Volume: theory against experiment

NaGdRe4O16·4H2O (P-4n2): lab: 13.13 Å³/atom (diffraction) | calculated: r2SCAN+rVV10 12.53 Å³/atom; r2SCAN meta-GGA 13.12 Å³/atom
Na3Fe2SbO6 (C2/m): lab: 11.28 Å³/atom (298 K, diffraction) | calculated: DFT (PBE) 11.68 Å³/atom; PBE+U 11.88 Å³/atom; r2SCAN+U 11.39 Å³/atom
diopside (CaMgSi2O6) (C2/c): lab: 10.93 Å³/atom (10 K, diffraction); 10.97 Å³/atom (diffraction); 10.96 Å³/atom (297 K, diffraction); 10.98 Å³/atom (diffraction) | calculated: HSE06+D3 10.72 Å³/atom; PBE0 11.06 Å³/atom; DFT (PBE) 11.41 Å³/atom; HSE06 hybrid DFT 11.07 Å³/atom; r2SCAN+U 10.99 Å³/atom; r2SCAN meta-GGA 10.99 Å³/atom; DFT-LDA 10.59 Å³/atom; RPBE 11.86 Å³/atom
Yb2Se3 (Fddd): lab: 27.07 Å³/atom (298 K, diffraction) | calculated: r2SCAN+rVV10 27.48 Å³/atom
GdFeO3 perovskite: lab: 11.50 Å³/atom (diffraction) | calculated: DFT-LDA 10.01 Å³/atom; optB88-vdW 11.57 Å³/atom; r2SCANh 11.43 Å³/atom; PBE0 11.49 Å³/atom; RPBE 12.05 Å³/atom; HSE06 hybrid DFT 11.48 Å³/atom; DFT (PBEsol) 11.2 Å³/atom; DFT (PBE) 11.69 Å³/atom
barium bromapatite (Ba5(PO4)3Br): lab: 16.92 Å³/atom (293 K, diffraction) | calculated: r2SCAN meta-GGA 17.08 Å³/atom
Nd2NiO4 (Cmce): lab: 13.00 Å³/atom (diffraction); 12.98 Å³/atom (diffraction); 13.05 Å³/atom (diffraction) | calculated: r2SCAN+U 13.11 Å³/atom
C12H12Cu3N8 (P-1): lab: 10.28 Å³/atom (123 K, diffraction) | calculated: r2SCAN+rVV10 9.67 Å³/atom
C6H15NO4 (P-3): lab: 7.64 Å³/atom (300 K, diffraction) | calculated: r2SCAN+rVV10 7.18 Å³/atom
C2H7ClN4O4S (P-1): lab: 11.04 Å³/atom (295 K, diffraction) | calculated: optPBE-vdW 10.7 Å³/atom; r2SCAN+D3(BJ) 10.32 Å³/atom; r2SCAN+rVV10 10.17 Å³/atom; MACE-MPA-0+D3(BJ) (machine-learned potential) 11.42 Å³/atom; HSE06+D3 10.57 Å³/atom; rVV10 10.42 Å³/atom
Ca7Tl3N2 (Cmmm): lab: 24.67 Å³/atom (diffraction) | calculated: DFT (PBE) 25.08 Å³/atom; r2SCAN meta-GGA 24.49 Å³/atom
Al2Se3 (Cc): lab: 24.63 Å³/atom (diffraction) | calculated: PET-OMat-S+D3(BJ) (machine-learned potential) 24.36 Å³/atom; DFT (PBEsol) 24.55 Å³/atom; HSE06+D3 23.7 Å³/atom; r2SCAN meta-GGA 25.35 Å³/atom; PBE0 25.39 Å³/atom; HSE06 hybrid DFT 25.46 Å³/atom; PET-MAD-S 1.6 (machine-learned potential) 25.35 Å³/atom; DFT (PBE) 26.1 Å³/atom
CsMn(SCN)3 (P21/c): lab: 21.58 Å³/atom (20 K, diffraction) | calculated: r2SCAN+rVV10 21.51 Å³/atom; r2SCAN meta-GGA 22.59 Å³/atom
Sr2Cu3O4Br2 (I4/mmm): lab: 18.22 Å³/atom (diffraction) | calculated: r2SCAN+rVV10 17.95 Å³/atom; r2SCAN meta-GGA 18.33 Å³/atom; DFT (PBEsol) 18.03 Å³/atom; r2SCAN+U 18.34 Å³/atom; SevenNet-l3i5 (machine-learned potential) 19.07 Å³/atom; MACE-MPA-0 (machine-learned potential) 19.17 Å³/atom; DFT (PBE) 19.13 Å³/atom
Sr2MnO4 (I4/mmm): lab: 12.80 Å³/atom (diffraction) | calculated: DFT-LDA 12.13 Å³/atom; DFT (PBE) 13.1 Å³/atom; DFT (PBEsol) 12.54 Å³/atom; r2SCAN+rVV10 12.63 Å³/atom; MACE-MPA-0 (machine-learned potential) 13.58 Å³/atom; CHGNet 0.3.0 (machine-learned potential) 13.42 Å³/atom; r2SCAN+U 12.81 Å³/atom; r2SCAN meta-GGA 12.76 Å³/atom
NaCl-type AmSb: lab: 30.37 Å³/atom (diffraction) | calculated: r2SCAN+rVV10 31.87 Å³/atom